Calculated properties

Within PBE+D3(BJ), In3S2SbSe4 in No. 8 (uniaxial strain ε = +1.5% along [100]) is found to have a lattice constant a of 7.010 Å, a cell length b of 3.899 Å, a c of 18.51 Å, a ρ_calc of 5.555 g/cc, an average nearest-neighbor distance of 2.650 Å and a d_min(In–first shell) of 2.527 Å. Within HSE06@PBE, HfS8SnZr2 in No. 82 (under 2 GPa pressure) is found to have a calculated band gap E_g of 1.90 eV. O4SiZr in No. 216 was studied in DFT (PBEsol), where its calculated band gap E_g equals 5.03 eV. Measurements on O4SiZr (I41/amd) find a band gap of 7.1 eV (estimate from synchrotron-excited luminescence spectra). Within GFN1-xTB (tight binding), a sheet of ZrSSe is found to have an electron band mass of 1.09 mₑ. CrO6W in No. 65 was studied in DFT (PBEsol), where its calculated band gap E_g equals 0.00 eV. Within r2SCAN meta-GGA, a 2D sheet of S4WZr (cell parameters taken from WMoS4) is found to have a WF of 5.42 eV. CoNi2 in No. 164 (shear strain of +2.25% between the [1-100] and [0001] directions) was studied in DFT-LDA, where its calculated band gap E_g equals 0.00 eV. Ir11Ni in No. 187 was studied in DFT (PBE), where its density of states within about 0.4 eV of the Fermi energy equals 1.300 states/eV per atom.